DFT results

DFT-r2SCAN run on rhombohedral Mg₂Be₂TiN₄ (No. 166) finished: heat of formation = -1.37 eV per atom
DFT-r2SCAN run on aragonite-type europium orthoborate finished: heat of formation = -2.98 eV per atom
DFT-r2SCAN run on monoclinic Mn₂Pt₃(CN)₆ (No. 12) finished: magnetization M = 0.00 μB per atom
r²SCAN+U run on orthorhombic KCaMnO₄ (No. 43) finished: volume = 15.0 Å³/atom
DFT-r2SCAN run on tetragonal ZrSnTe (No. 129) finished: volume = 24.6 Å³/atom
DFT-r2SCAN run on cubic Y₃InB (No. 221) finished: magnetization M = 0.00 μB per atom
DFT-r2SCAN run on MgMn2Ir4Zn (P4/mmm) finished: magnetization M = 0.00 μB per atom
DFT-r2SCAN run on monoclinic Ba₂CuPdO₄ (No. 11) finished: maximum local moment m_max = 0.49 μB, lowest energy among non-FM spin configurations, referenced to FM = -89.6 meV per magnetic atom
PBEsol, at 300 K with vibrations run on wurtzite beryllia finished: mean atomic volume at T = 300 K from the PBEsol functional with lattice vibrations = 6.98 Å³/atom; vs measured: volume = 6.90 Å³/atom (diffraction)
r²SCAN+U run on monoclinic CuTi₂O₅ (No. 15) finished: maximum local moment m_max = 0.65 μB, volume magnetization μ_0M = 0.00 T, lowest energy among non-FM spin configurations, referenced to FM = -18 meV per magnetic atom
HSEsol run on monoclinic CuSe₂Br (No. 14) finished: magnetization M = 0.00 μB per atom
r²SCAN+rVV10 run on orthorhombic SbO₂F (No. 58) finished: magnetization M = 0.00 μB per atom
r²SCAN+rVV10 run on orthorhombic LiSbSe₂ (No. 58) finished: calculated density = 5.16 g/cm^3, energy relative to the most stable decomposition products = 47 meV per atom, cohesive energy E_c = 3.13 eV per atom, total DOS at the Fermi energy = 0.09 per eV per atom
DFT-r2SCAN run on tetragonal ScMgH₅ (No. 123) finished: calculated density = 2.35 g/cm^3, energy relative to the most stable decomposition products = 81 meV per atom, cohesive energy E_c = 2.86 eV per atom, total DOS at the Fermi energy = 0.02 per eV per atom
DFT-r2SCAN run on Rb2LiAlF6 (R3) finished: heat of formation = -3.35 eV per atom
DFT-r2SCAN run on TaPdGa (F-43m) finished: heat of formation = -0.28 eV per atom